Task: estimate the DFT-LDA result for B1 MgSe.
Answer: calculated VBM–CBM gap 1.6 eV
In the lab, MgSe (zinc blende, F-43m) shows a band gap of 4.05 eV (300 K).

Q: What does DFT (PBEsol) give for a 2D sheet of ordered AlSe₀.₅S₀.₅ (R3m, no. 160) (1L nanosheet)?
A: The calculated VBM–CBM gap is 2.0 eV.

Task: estimate the RPBE result for the neutral v_{Ge} defect (site 2 of 2) in ordered Ge₂.₅Si₀.₅N₄ (I4̄, no. 82) (28 atoms/cell).
Answer: total spin moment per cell 4 μB and maximum site-projected spin moment 0.262 μB

Q: What does revTPSS give for the neutral Sc_{Al} defect in ScGa₂AlN₄ (P4̄2m, no. 111) (32 atoms/cell)?
A: The calculated largest energy gap near the Fermi level is 2.445 eV and the calculated electronic gap between occupied and empty levels is 2.445 eV.

Q: What does DFT (PBE) give for tetragonal SrSnO₃ (I4/mcm, no. 140)?
A: The cell volume per atom is 14 Å^3/atom.
Experimentally, SrSnO3 (Pnma) has a volume of 13.07 Å³/atom (diffraction).

Task: estimate the DFT-LDA result for Br substituting for S in ZrSSe (C2/m) (1 in 12) (remark: doubtful: it includes the strain energy of another functional's geometry).
Answer: ΔE_sub -0.2 eV

Task: estimate the DFT (PBE) result for Pd substituting for Au in AuIn2 (Fm-3m) (1 in 8) (remark: doubtful).
Answer: ΔE_sub -0.4 eV

Task: estimate the rev-vdW-DF2 result for a 2D sheet of ZrPtS₂Se₂ (Pm, no. 6) (2-layer stack).
Answer: harmonic mean of the directional hole effective masses 0.662 m₀

Task: estimate the DFT (PBEsol) result for SrPtGe₃ (I4mm, no. 107).
Answer: a 4.486 Å, length of lattice vector c 10.08 Å, ρ_calc 8.193 g/cm3, mean nearest-neighbour distance 2.650 Å and minimum interatomic distance 2.460 Å
Experimentally, it has a = 4.486, c = 10.136 Å (BaNiSn3 type, powder, X-ray Rietveld refinement).

Q: What does DFT-LDA give for BiSb₅Te₅Se (P3m1, no. 156)?
A: The formation enthalpy is -0.1 eV per atom.

Q: What does r²SCAN0+D4 give for InGa₂Al₂Sb₅ (R3m, no. 160)?
A: The calculated VBM–CBM gap is 1.7 eV.

Task: estimate the DFT (PBE) result for the neutral La_{Y} defect in LaYAl₂O₆ (R32, no. 155) (40 atoms/cell).
Answer: mean radial shift ⟨Δr⟩ of the defect's first neighbours (negative if inward) 0.112 Å and maximum displacement of a host atom from its unrelaxed position 0.112 Å